{"compound": "W5GeSi9", "space_group": "Fmm2, #42", "method": "PET-MAD-S 1.6 (machine-learned potential)", "formation enthalpy [eV per atom]": -0.26}
{"compound": "MgZnSi2O6", "space_group": "R3, #146", "method": "r2SCAN", "formation enthalpy [eV per atom]": -2.67}
{"compound": "In2GaAl3As6", "space_group": "Cm", "method": "LDA", "remark": "doubtful: it includes the strain energy of another functional's geometry", "formation enthalpy [eV per atom]": -0.33}
{"compound": "SbPbS2", "space_group": "P6_3/mmc, #194", "method": "RPBE", "remark": "doubtful: it includes the strain energy of another functional's geometry", "formation enthalpy [eV per atom]": -0.03}
{"compound": "Hg6S5Se", "space_group": "P-4m2, #115", "method": "PBE+D3(BJ)", "formation enthalpy [eV per atom]": -0.22}
{"compound": "MoSSe", "space_group": "P-3m1", "method": "PBE+D3(BJ)", "formation enthalpy [eV per atom]": -0.84}
{"compound": "Pt4S5Se3", "space_group": "Cm, #8", "method": "PBEsol", "formation enthalpy [eV per atom]": -0.41}
{"compound": "HfZr2N3", "space_group": "P-3m1, #164", "method": "WC", "remark": "doubtful: it includes the strain energy of another functional's geometry", "formation enthalpy [eV per atom]": -1.93}
{"compound": "In3Al2N2Sb3", "space_group": "Imm2, #44", "method": "PET-OMAD-S (machine-learned potential)", "formation enthalpy [eV per atom]": -0.01}
{"compound": "GaB3N2As2", "space_group": "Cm, #8", "method": "PBE+D3(BJ)", "formation enthalpy [eV per atom]": -0.18}
{"compound": "CuAl5S8 thiospinel", "method": "PBE", "formation enthalpy [eV per atom]": -1.01}
{"compound": "β-indium monoselenide", "method": "PET-OMAD-S+D3(BJ) (machine-learned potential)", "formation enthalpy [eV per atom]": -0.43, "experimental value": "InSe (R3m): formation enthalpy -118 kJ/mol, or -0.6114 eV/atom (powder, 298 K, standard enthalpy from Barin's thermochemical tables)"}
{"compound": "TaWMoAsP2", "space_group": "Cm, #8", "method": "PBE", "remark": "doubtful: it includes the strain energy of another functional's geometry", "formation enthalpy [eV per atom]": -0.47}
{"compound": "GaSBr", "space_group": "Pmmn, #59", "method": "r2SCAN", "remark": "doubtful: it includes the strain energy of another functional's geometry", "formation enthalpy [eV per atom]": -0.80}
{"compound": "zirconium titanate", "space_group": "C2/m, #12", "method": "MACE-MPA-0 (machine-learned potential)", "formation enthalpy [eV per atom]": -3.33, "experimental value": "ZrTiO4 (Pbcn): formation enthalpy -2024.1 kJ/mol (298 K)"}
{"compound": "Cd4HgTe5", "space_group": "R3m", "method": "r²SCAN+rVV10", "remark": "doubtful: it includes the strain energy of another functional's geometry", "formation enthalpy [eV per atom]": -0.44}
{"compound": "MgPb5Se3Te3", "space_group": "P3m1, #156", "method": "PBEsol", "formation enthalpy [eV per atom]": -0.35}
{"compound": "GeSc2Te4", "space_group": "I-4m2, #119", "method": "LDA", "formation enthalpy [eV per atom]": -0.85}
{"compound": "stannite Cu2HgGeS4", "space_group": "I-42m, #121", "method": "LDA", "remark": "doubtful: it includes the strain energy of another functional's geometry", "formation enthalpy [eV per atom]": -0.42}
{"compound": "MnReS4", "space_group": "P2/m, #10", "method": "LAK", "remark": "doubtful: it includes the strain energy of another functional's geometry", "formation enthalpy [eV per atom]": -0.30}
{"compound": "YScTa2O8", "space_group": "P2", "method": "SevenNet-l3i5 (machine-learned potential)", "formation enthalpy [eV per atom]": -3.21}
{"compound": "Ti3NiO6", "space_group": "R3, #146", "method": "PBEsol", "remark": "doubtful: it includes the strain energy of another functional's geometry", "formation enthalpy [eV per atom]": -2.57}
{"compound": "HfZr2SiO8", "space_group": "I-4, #82", "method": "SevenNet-0 (machine-learned potential)", "formation enthalpy [eV per atom]": -3.25}
{"compound": "MnCd3", "space_group": "P4/mmm, #123", "method": "PET-OMat-S (machine-learned potential)", "remark": "doubtful: it relaxed to a cell whose proportions differ from the given one's by over 8%", "formation enthalpy [eV per atom]": 0.16}
{"compound": "Co2PtNi9", "space_group": "P4/mmm", "method": "MACE-MPA-0 (machine-learned potential)", "formation enthalpy [eV per atom]": -0.02}
{"compound": "GaAl6PAs6", "space_group": "Imm2, #44", "method": "PBE+D3", "remark": "doubtful: it includes the strain energy of another functional's geometry", "formation enthalpy [eV per atom]": -0.49}
{"compound": "MgMnCl4", "system": "free-standing 2D crystal", "method": "PBE", "formation enthalpy [eV per atom]": -1.51}
{"compound": "Sn3S2Se", "space_group": "I4/mmm, #139", "method": "PBEsol", "formation enthalpy [eV per atom]": -0.45}
{"compound": "Al2PSb", "space_group": "P4/mmm", "method": "PET-MAD-S 1.6 (machine-learned potential)", "formation enthalpy [eV per atom]": -0.01}
{"compound": "Sr2NbSnO6", "space_group": "P4/mmm", "method": "PBEsol", "formation enthalpy [eV per atom]": -2.61}
{"compound": "Au3Zn", "space_group": "Pm-3m, #221", "method": "PBE", "formation enthalpy [eV per atom]": -0.13}
{"compound": "ZnFeCr4S8", "space_group": "F-43m, #216", "method": "PBE", "remark": "not the ground state; doubtful: it includes the strain energy of another functional's geometry", "formation enthalpy [eV per atom]": -0.67}